Calculated properties

Rb2PtI6 (Fm-3m) was studied in r²SCAN, where its formation enthalpy equals -0.92 eV per atom.

EuCsI3 (Pnma) was studied in GGA-PBE, where its ρ equals 4.37 g/cm^3, its energy relative to competing phases equals -11 meV atom⁻¹ and its E_coh equals 2.94 eV per atom.

Within HSE, CsZn2BO3Cl2 (R32) is found to have a calculated minimum direct band gap of 5.95 eV, a ρ of 3.10 g/cm^3 and an energy relative to competing phases of -17 meV atom⁻¹.

MnFeO5P (C2/c) was studied in r2SCAN+U, where its ρ equals 4.01 g/cm^3 and its energy relative to competing phases equals 34 meV atom⁻¹.

AlCu4Sc (F-43m) was studied in r²SCAN, where its formation enthalpy equals -0.31 eV per atom.

Within r2SCAN+U+rVV10, NbMnI6 (P312) is found to have a cell volume per atom of 36.5 A^3/atom.

Within r²SCAN, Sn2Co2Ti (P-3m1) is found to have a bulk modulus K of 144 GPa.

potassium hexafluoroantimonate(V) (KSbF6) (Cmcm) was studied in GGA-PBE, where its net spin moment equals 0.00 μB/atom.

Within HSE06+D3, YNaI2F2 (Pmma) is found to have a formation enthalpy of -2.74 eV per atom.

Nb2SiB (R-3m) was studied in GGA-PBE, where its cell volume per atom equals 14.6 A^3/atom.

As measured, W2FeLiO8 (C2/c) has an ordered moment of 4.2 μB (monoclinic wolframite-type double tungstate, for Fe, 5 K, neutron powder diffraction). Within r2SCAN+U, W2FeLiO8 (C2/c) is found to have a maximum local magnetic moment of 4.01 μ_B, a spontaneous magnetization of 0.00 T and a min(E_non-FM) − EFM of -9 meV per magnetic atom.

Within HSE, Na7K5O6 (C2) is found to have a calculated minimum direct band gap of 3.26 eV.

CoNbBC (P4/nmm) was studied in GGA-PBE, where its cell volume per atom equals 9.8 A^3/atom.

CrNaSe2 (R-3m) was studied in GGA-PBE, where its calculated band-gap energy equals 0.80 eV.

Within r²SCAN, α-cuprous aluminum chloride is found to have a net spin moment of 0.00 μB/atom.

EuAs2O4 (C2/m) was studied in r²SCAN, where its net spin moment equals 0.00 μB/atom.